At the DFT-HSE06 level, VBi₂SbO₈ [I4̄, #82] shows a calculated band gap of 3.7 eV.

At the DFT-r2SCAN level, Rb₄H₄TeSSe₂ [Cm, #8] (fixed Cs₄H₄TeSSe₂ cell) shows a lowest optical phonon at the zone centre (negative if imaginary) of 30.39 cm⁻¹, a mean electronic relative permittivity of 2.668 and a long-wavelength refractive index (mean over directions) of 1.633.

According to MS0, SrGeSSe [P4/mmm, #123] has a volume of 26 Å³ per atom.

According to PET-OMat-S (machine-learned potential), AuMgSr₂ [R3m, #160] has a lowest optical phonon at the zone centre (negative if imaginary) of 60.05 cm⁻¹.

At the TM level, ZnAgAu₅ [P4/mmm, #123] (remark: doubtful: it includes the strain energy of another functional's geometry) shows a formation energy of 0.0 eV per atom.

According to DFT-PBEsol, ZrGe₂O₆ [P3̄1m, #162] has a shear modulus (Hill average) of 117.9 GPa, a Young's modulus (Hill average) of 301.1 GPa, an elastic constant C11 of 398.4 GPa, an elastic constant C12 of 163.8 GPa and an elastic constant C13 of 152.0 GPa.

According to DFT-PBEsol, AlZnCu₄TiSc [P4/mmm, #123] has a formation energy of -0.3 eV per atom.

According to PBEsol+SOC, Al₂RhIr [Fm3̄m, #225] has a calculated band gap of 0.0 eV.

At the M06-SX level, Bi₂Mg₄AsPO₁₂ [Amm2, #38] (3 GPa) shows a calculated smallest direct gap of 5.410 eV.

According to AM05, BiIn₂PO₈ [Immm, #71] (remark: doubtful: it includes the strain energy of another functional's geometry) has an energy of mixing from InBiO4 and InPO4 in the Cmmm structure of 34.87 meV/atom.

According to DFT-r2SCAN, Sn₂ZnMgAs₄ [I4̄, #82] (ε_biax = +2% in the (100) plane, all other strains zero) has a mean distance to the nearest neighbour of 2.567 Å, a shortest distance from Zn to its first shell of neighbours of 2.518 Å and a longest distance from Zn to its first shell of neighbours of 2.520 Å.

According to DFT-PBEsol, chalcopyrite AgGaS2 [I-42d] (-4.5% biaxial strain in the (001) plane, other dimensions held) (remark: without LO-TO splitting) has a highest zone-center phonon frequency of 406 cm⁻¹. In experiments on unstrained AgGaS2 (I-42d), the highest zone-centre phonon is 368 cm⁻¹ (a transverse E mode).

According to PBEsol0, Al₃Ga₂P₂Sb₃ [R3m, #160] has a calculated smallest direct gap of 1.654 eV.

According to DFT-r2SCAN, Ga₇As₃Sb₄ [R3m, #160] has a lowest optical phonon at the zone centre (negative if imaginary) of 30.04 cm⁻¹, a mean lattice thermal conductivity at 300 K of 18.80 W/(m K), a lattice thermal conductivity across the c axis at 300 K of 20.90 W/(m K), a lattice thermal conductivity along the c axis at 300 K of 14.59 W/(m K) and a mean lattice thermal conductivity at 300 K with a single isotope of each element of 19.16 W/(m K).

According to DFT-PBEsol, LiCeGe [P6₃/mmc, #194] has a spin polarisation near the Fermi level of 80.34 % and a largest spin moment on one atom of 0.612 μB.

According to DFT-r2SCAN, BaMn2Sn2 [I4/mmm] (+0.75% shear strain between [100] and [001]) has a density of states within about 0.2 eV of the Fermi level of 0.220 states/eV per atom, a largest spin moment on one atom of 4.259 μB, an energy relative to the unstrained cell of 0.128 meV/atom and a shear stress of 0.208 GPa.

At the vdW-DF-cx level, WC-type vanadium nitride shows a density of states within about 0.4 eV of the Fermi level of 0.229 states/eV per atom.

According to MACE-MPA-0 (machine-learned potential), CuSbS [Pmn2₁, #31] has a formation energy of -0.1 eV per atom.

According to DFT-HSE06, cubic Na3Sb [Fm-3m] (+0.5% uniaxial strain along [001]) has a calculated band gap of 1.1 eV. When Na3Sb (hexagonal, P63/mmc) is measured, the band gap is 1.1 eV (n-type photocathode).

According to MACE-MPA-0 (machine-learned potential), InAuPt₂ [P4/mmm, #123] (remark: without LO-TO splitting) has a highest zone-center phonon frequency of 151 cm⁻¹.

According to DFT-r2SCAN, MgHg6Te7 [R3m] (-1.6% uniaxial strain along [0001]) has a mean transverse strain of 0.460 %.

According to r²SCAN+SOC, Zn₃PtSc₃Si₂ [P6̄2m, #189] has a volume of 17 Å³ per atom.

According to PET-MAD-S 1.6 (machine-learned potential), HfMo2N2 [Immm] (remark: without LO-TO splitting) has a highest zone-center phonon frequency of 574 cm⁻¹.

According to r²SCAN+SOC, PbRbCsBrI₃ [Imm2, #44] has a volume of 50 Å³ per atom.

According to DFT-PBEsol, NbVN2 [P3m1] (on the lattice of NbAlN2) has a density of states within about 0.2 eV of the Fermi level of 0.650 states/eV per atom, a mean Fermi velocity of 2.741 10⁵ m/s, a Drude plasma energy (mean over directions) of 3.513 eV, a Drude plasma energy (in the basal plane) of 3.281 eV, a Drude plasma energy (along c) of 3.937 eV and a resistivity times mean free path, ρλ (mean over directions) of 12.93 10⁻¹⁶ Ω m².

According to DFT-HSE06, CdGaZn₂Li [I4̄m2, #119] (remark: doubtful: it relaxed to a cell whose proportions differ from the given one's by over 8%; without LO-TO splitting) has a highest zone-center phonon frequency of 219 cm⁻¹.

At the DFT (LDA) level, In5P2As3 [Cm] (at 6 GPa) shows a calculated band gap of 0.2 eV. In the lab, In5P2As3 (alloy, F-43m) shows a band gap of 0.79 eV (film, 77 K, photoluminescence).

According to mBEEF, ThAg₂Rb₂O₄ [C2/m, #12] (fixed Rb₂Na₂ThO₄ cell) has a calculated band gap of 1.7 eV.

According to HSE12, Sc2GeSe [R-3m] has a calculated band gap of 0.0 eV.

At the LDA (VWN) level, HgO [P3221] (+4.5% biaxial strain in the (11-20) plane) shows a calculated smallest direct gap of 1.555 eV.

At the SevenNet-l3i5 (machine-learned potential) level, VAlGe [P4/nmm, #129] shows a shear modulus (Hill average) of 37.11 GPa, a Young's modulus (Hill average) of 102.4 GPa, an elastic constant C11 of 169.1 GPa, an elastic constant C12 of 119.9 GPa, an elastic constant C13 of 110.5 GPa and an elastic constant C33 of 288.4 GPa.

At the BEEF-vdW level, NiWB [Cmcm, #63] (remark: doubtful: it includes the strain energy of another functional's geometry) shows a formation energy of -0.3 eV per atom.